Calculated properties

At the r²SCAN level, ZrS (space group P4/nmm) (-0.8% biaxial strain in the (110) plane) shows a volume of 17.8 Å³/atom. In the lab, unstrained ZrS (P4/nmm) shows a volume of 19.88 Å³/atom (diffraction).

At the r²SCAN level, Ti3MnAu8 (space group Immm) shows a volume of 16.9 Å³/atom.

According to optB88-vdW+U, LuCoSi (space group P4/nmm) has a volume of 16.3 Å³/atom.

According to LDA, rock-salt NaBr (+1% uniaxial strain along [110]) has a volume of 24.7 Å³/atom. In the lab, unstrained NaBr (Fm-3m) shows a volume of 26.65 Å³/atom (305 K, diffraction).

According to LDA, Pt2CuAl (space group I4/mmm) has a volume of 13.4 Å³/atom.

According to EAM (force field), Al3Ni2 (space group Cmmm) (remark: doubtful: it relaxed to a cell whose proportions differ from the given one's by over 8%) has a volume of 15.0 Å³/atom.

According to r²SCAN, Mn3Pb (space group P63/mmc) (remark: doubtful) has a volume of 18.2 Å³/atom.

According to HSE06, ZrTaNiSi3 (space group Amm2) has a volume of 15.4 Å³/atom.

According to PBEsol, BaTeSe2 (space group P4mm) (-1% biaxial strain in the (001) plane) has a volume of 29.8 Å³/atom.

At the r²SCAN level, MgZnGeS4 (space group I-4) shows a volume of 21.8 Å³/atom.

At the GFN1-xTB (tight binding) level, Sn2Si2Ge (space group R3m) shows a volume of 26.5 Å³/atom.

According to LDA, AlSnTe3 (space group P-31m) has a volume of 31.0 Å³/atom.